At the rSCAN level, wurtzite GaP [P6₃mc] shows a calculated band gap of 1.73 eV. As measured, GaP (P63mc) has a band gap of 2.19 eV (nanostructure, film, 10 K, photoluminescence excitation).

At the DFT-PBEsol level, RbK₃SeSO₆ [P3m1] shows a calculated band gap of 4.29 eV.

According to B1WC, Ba₂Ca₂BiTe₂Br [I4/mmm] has a calculated band gap of 1.19 eV.

According to AM05, CaHfN2 [I-42d] has a calculated band gap of 2.46 eV.